PBE run on V2O5 (vanadium pentoxide), sheet, uniaxially strained by +3% along a shortest lattice vector, transverse dimensions unchanged finished: calculated smallest direct gap = 2.339 eV
GW (G0W0 from PBE) run on Li3Cl2F (I4/mmm) finished: calculated smallest direct gap = 9.281 eV
PW91 run on Al3GaIn4N8 (Cm), (001) biaxial strain, ε = +0.5% finished: calculated smallest direct gap = 0.783 eV
optB88-vdW run on HgPSe3 (C2/m), (001) biaxial strain, ε = -1% finished: calculated smallest direct gap = 0.757 eV
PBE+D3 run on CdPbO2, sheet, +1% biaxial strain in its plane finished: calculated smallest direct gap = 2.768 eV
r2SCAN run on Hf2SrBaO6 (P4/mmm), -1% uniaxial deformation along [001] finished: calculated smallest direct gap = 4.476 eV
HSE06@PBE run on cotunnite hafnium oxide, (010)-plane biaxial strain: +2%, cell clamped out of plane finished: calculated smallest direct gap = 4.991 eV [lab value: unstrained HfO2 (monoclinic, P21/c): smallest direct gap = 5.61 eV (powder, 300 K, diffuse reflectance)]
B3LYP run on Sn2PbBaO6 (P4/mmm), +3.6% [110]/[001] shear strain finished: calculated smallest direct gap = 3.909 eV
TASK run on ordered Al0.75Ga0.25P (Cm), +1.2% uniaxial deformation along [010] finished: calculated smallest direct gap = 2.556 eV
mBJ run on NbBiSr2O6 (I4/m), pressurized to 2.5 GPa finished: calculated smallest direct gap = 2.618 eV
PBE run on Na2P2Te3S3 (Cm), on the lattice of Ag2P2Te3S3 finished: calculated smallest direct gap = 0.799 eV
PBEsol run on CsBiO2 (C2/c) finished: calculated smallest direct gap = 2.336 eV
PBE+D3 run on KSbO3 (potassium metaantimonate) (Fd-3m) finished: calculated smallest direct gap = 1.675 eV
PBE+U run on K3NaCr2O8 (P-3m1) finished: calculated smallest direct gap = 3.178 eV
GW (G0W0 from PBEsol) run on cubic CsPbBr3 (Pm-3m) finished: calculated smallest direct gap = 2.762 eV
LDA run on Ga2Al2P3As (Pm), -0.8% uniaxial deformation along [100] finished: calculated smallest direct gap = 1.297 eV
PBE run on BaPbTi2O6 (Amm2), +0.75% biaxial strain in the (001) plane finished: calculated smallest direct gap = 2.480 eV
PW91 run on rock salt sodium bromide (Fm-3m), (001) biaxial strain, ε = +4.5% finished: calculated smallest direct gap = 3.909 eV [lab value: unstrained NaBr (Fm-3m): band gap = 7.4 eV]
HSE06 run on GeBi2Te4, sheet (remark: doubtful) finished: calculated smallest direct gap = 1.578 eV
GW (G0W0 from PBE) run on cubic lanthanum aluminate finished: calculated smallest direct gap = 4.972 eV [lab value: LaAlO3 (R-3c): band gap = 5.6 eV (single crystal, optical measurement)]
LAK run on C3Si (R3m) finished: calculated smallest direct gap = 3.864 eV
GW (G0W0 from PBE) run on AlGa3N4 (P3m1), -2.25% uniaxial strain along [11-20], other dimensions held finished: calculated smallest direct gap = 3.650 eV [lab value: AlGa3N4 (alloy, P63mc): band gap = 3.95 eV (film, 106 nm, 300 K, spectroscopic ellipsometry)]
PBEsol run on Ti2ZrHfO8 (Cmm2), -0.5% uniaxial deformation along [100] finished: calculated smallest direct gap = 2.463 eV
LDA (VWN) run on SrZrO2S (P4/mmm) finished: calculated smallest direct gap = 2.319 eV